Sn2Pb2Se2TeS (P4/mmm, #123), 3:3 superlattice
functional: PBEsol
remark: doubtful: it includes the strain energy of another functional's geometry
formation energy: -0.40 eV/atom

Cd3ZnS2Te2 (Pm, #6)
functional: WC
remark: doubtful: the gap is so narrow that the bands may be inverted
hole mass (harmonic mean over directions): 0.148 m_e

YNbO4 (P2/c)
functional: PBEsol
volume: 12.0 Å³/atom
measured: YNbO4 (C2/c): volume 12.22 Å³/atom (diffraction)

ScGe2SbS5, sheet, two layers, turned 180°, S over S
functional: r2SCAN+SOC
remark: doubtful
work function: 6.51 eV

HfTiCN (P3m1), 3 + 3 superlattice
functional: LDA
density of states within about 0.4 eV of the Fermi level: 0.289 states/eV per atom

EuTl2 (P63/mmc, #194)
functional: PET-OMat-S (machine-learned potential)
formation energy: -0.35 eV/atom

MoSeTe, sheet, two layers, parallel, Te over Mo
functional: vdW-DF
remark: doubtful
ionization energy: 5.72 eV

CoPt (P4/nmm, #129), 4:4 superlattice
functional: PBE
density of states within about 0.4 eV of the Fermi level: 1.286 states/eV per atom
spin polarisation near the Fermi level: -43.49 %
largest spin moment on one atom: 1.912 μB
measured: CoPt (P4/mmm): ordered moment 1.7 μB (powder, for Co, neutron diffraction)

Pt (Fm-3m)
functional: MEAM (force field)
volume: 15.0 Å³/atom
measured: volume 15.09 Å³/atom (diffraction)

MgSnSe2 (Pm, #6)
functional: PBEsol
volume: 27.5 Å³/atom

Cr2S2Se, two-dimensional crystal, two monolayers stacked with a 180° twist, sulfur above chromium
functional: PBE+D3(BJ)
work function: 5.01 eV

HfZrPd2Sn2 (P-4m2), 1 + 1 superlattice
functional: PBEsol
density: 9.592 g/cm³
mean distance to the nearest neighbour: 2.722 Å
lattice constant a: 4.450 Å
lattice constant c: 6.294 Å
mean distance from Zr to its 4 nearest neighbours: 2.735 Å
mean distance from Hf to its 4 nearest neighbours: 2.716 Å

PrSbTe (P4/nmm, #129)
functional: PBEsol
net magnetic moment: 0.64 μB/atom

BiSbSe2Te, sheet, two layers, parallel, Se over Te
functional: PBE+D3(BJ)
electron affinity: 4.72 eV

Cd3SSeTe (Cm)
functional: Stillinger-Weber (force field)
shear modulus (Hill average): 28.69 GPa
Young's modulus (Hill average): 72.51 GPa
highest zone-centre vibration of the computed cell: 354.0 cm⁻¹

TaSTe, sheet
functional: PBE+D3(BJ)
lattice constant a: 3.495 Å
mean distance to the nearest neighbour: 2.578 Å
height between the outermost atoms: 3.362 Å

NaCl (sodium chloride)
functional: PBE
mean electron effective mass: 0.40 m_e

HfSTe, two-dimensional crystal, 180°-twisted bilayer, S-on-S stacking
functional: PBE+D3(BJ)
remark: doubtful
work function: 4.66 eV

Al2LaSbO6 (P4/mmm), 1 + 1 superlattice
functional: GW (G0W0 from PBEsol)
calculated band gap: 3.63 eV

WSeTe, two-dimensional crystal, two monolayers stacked with a 180° twist, tellurium above tungsten
functional: optB88-vdW
remark: doubtful
electron affinity: 4.83 eV

WMoSeSTe2 (P3m1, #156), 2:2 superlattice
functional: HSE06@PBE
calculated band gap: 0.74 eV

Zr2HfTaGe4 (Pmmm, #47), 1:1 superlattice
functional: PW91
remark: doubtful: it includes the strain energy of another functional's geometry
formation energy: -0.42 eV/atom

Li2MgGeO4 (lithium magnesium germanate) (C2/m, #12)
functional: PBEsol
lattice constant a: 9.775 Å
lattice constant b: 2.907 Å
lattice constant c: 5.061 Å
density: 4.114 g/cm³
mean distance to the nearest neighbour: 1.963 Å
β of the conventional cell: 101.2 °

PtRuNi2Si4 (Pm, #6)
functional: PBEsol
volume: 13.1 Å³/atom

NiPt2 (Fm-3m, #225)
functional: RPBE
net magnetic moment: 0.55 μB/atom

ErThAu2 (Pmma, #51), 1:1 superlattice
functional: PBEsol
formation energy: -0.76 eV/atom

V2TaNbO8 (P-4m2, #115), 2:2 superlattice
functional: r2SCAN
calculated band gap: 0.00 eV

V2CAs (P63/mmc)
functional: PBEsol
calculated band gap: 0.00 eV
measured: band gap 0 eV (MAX phase, a metal, no gap)

PtSeTe, two-dimensional crystal, two monolayers in the same orientation, tellurium above tellurium
functional: HSEsol
remark: doubtful: this k-mesh is coarse for a metal
work function: 5.46 eV

In2Ga2P2SbAs (Pmm2, #25), 1:1 superlattice
functional: PBE
volume: 26.6 Å³/atom

Nb2MoWS2Se6 (Pmm2), 1 + 1 superlattice
functional: rVV10
density of states within about 0.4 eV of the Fermi level: 0.468 states/eV per atom

AgAuO (Cmme, #67)
functional: SevenNet-l3i5 (machine-learned potential)
remark: doubtful: it relaxed to a cell whose proportions differ from the given one's by over 8%
formation energy: -0.06 eV/atom